PBEsol gives AuNiZr<sub>2</sub> (P4mm) a volume of 17.7 Å³ per atom. r²SCAN gives GeLa<sub>4</sub>Ru<sub>4</sub>Si<sub>3</sub> (I4mm) a volume of 21.8 Å³ per atom. PET-OMat-S (machine-learned potential) predicts that SiSrZn (P6<sub>3</sub>/mmc) has a volume of 24.3 Å³ per atom. PBEsol gives Al<sub>3</sub>As<sub>6</sub>Ga<sub>4</sub>P (R3m) (ε_[0001] = -3%, uniaxial) a volume of 22.0 Å³ per atom. Experimentally, unstrained CdSe (P63mc) has a volume of 28.05 Å³/atom (diffraction). LDA gives zinc-blende CdSe (F-43m) ((110) biaxial strain, ε = -1%) a volume of 27.3 Å³ per atom. r²SCAN gives Cu<sub>2</sub>HfMn<sub>2</sub>Zn (Imm2) a volume of 13.2 Å³ per atom. SevenNet-l3i5 (machine-learned potential) predicts that CoIrNi<sub>2</sub>Si<sub>2</sub> (P4mm) has a volume of 12.1 Å³ per atom. PBEsol predicts that SrMgCdN2 (I4mm) has a volume of 17.0 Å³ per atom. PET-OMat-S (machine-learned potential) gives Al3GaO6 (Pc) (+1% uniaxial strain along [010]) a volume of 8.9 Å³ per atom. r²SCAN gives Hf<sub>3</sub>NbRu<sub>2</sub>Zn<sub>2</sub> (I4mm) a volume of 16.9 Å³ per atom. MACE-MPA-0 (machine-learned potential) predicts that TaRuAl (Cmcm) has a volume of 15.8 Å³ per atom. Experimentally, GeSe (Pnma) has a volume of 22.91 Å³/atom (diffraction). LC-ωPBE gives rock-salt GeSe (remark: doubtful: the cell's symmetry or starting geometry may have kept it from a lower structure) a volume of 21.7 Å³ per atom.